| Formula | Space group | Case | Method | Remark | Result | experiment |
|---|---|---|---|---|---|---|
| Ag3Al3Li2 | Pmmm, orthorhombic | superlattice with a 1 + 1 repeat | DFT (r2SCAN) | - | mean density of states in a window of roughly ±0.4 eV centred on EF 0.217 states/eV per atom | - |
| tetragonal barium dioxide | I4/mmm, tetragonal | - | SevenNet-0 (machine-learned potential) | - | V/N 17 Å³ per atom | volume = 16.33 Å³/atom (diffraction) |
| CoIrRu | P3m1, trigonal | - | SevenNet-l3i5 (machine-learned potential) | - | V/N 13 Å³ per atom | - |
| ordered Mo0.5W0.5B2 | P-6m2, hexagonal | superlattice with a 2 + 2 repeat | DFT (PBEsol) | - | mean density of states in a window of roughly ±0.4 eV centred on EF 0.264 states/eV per atom | - |
| C2NbTa2V | P3m1, trigonal | superlattice with a 2 + 2 repeat | revPBE | - | V/N 13 Å³ per atom | - |
| O4TiV | Pnc2, orthorhombic | - | SCAN | doubtful: it includes the strain energy of another functional's geometry | enthalpy of formation -3.0 eV atom⁻¹ | - |
| Bi3La2SbY2 | P4/mmm, tetragonal | superlattice with a 1 + 1 repeat | DFT (PBE) | - | maximum phonon frequency at Γ (simulation cell) 142.5 cm-1 | - |
| A-type Y2O3 | P-3m1 | - | HSE06@PBE | - | calculated bandgap energy 5.9 eV | Y2O3 (Ia-3): band gap = 5.6 eV (approximate value) |
| WS2 | - | sheet, two layers, turned 180°, S over S | DFT (LDA) | - | calculated bandgap energy 1.6 eV | - |
| Fe3GeMn3Sn | P-6m2, hexagonal | superlattice with a 1 + 1 repeat | DFT (LDA) | doubtful: it includes the strain energy of another functional's geometry | enthalpy of formation 0.1 eV atom⁻¹ | - |
| HfTiO4 | I-4m2 | 1 + 1 superlattice | PET-OMat-S (machine-learned potential) | - | V/N 13 Å³ per atom | - |
| MoWSi2C4 | P3m1 | 1 + 1 superlattice | DFT (PBEsol) | - | enthalpy of formation 0.3 eV atom⁻¹ | - |
| CuHgLi2Sb2 | P3m1, trigonal | superlattice with a 3 + 3 repeat | PBE+D3(BJ) | - | calculated bandgap energy 0.0 eV | - |
| SnBiSbS4 | - | sheet, two layers, turned 180°, S over S | DFT (LDA) | doubtful | ionization energy 5.9 eV | - |
| InNTi2 MAX phase | - | - | rSCAN | - | mean density of states in a window of roughly ±0.4 eV centred on EF 0.507 states/eV per atom | - |
| C3N3Nb2Ta4 | P-62m, hexagonal | superlattice with a 1 + 1 repeat | DFT (PBE) | - | mean density of states in a window of roughly ±0.4 eV centred on EF 0.492 states/eV per atom | - |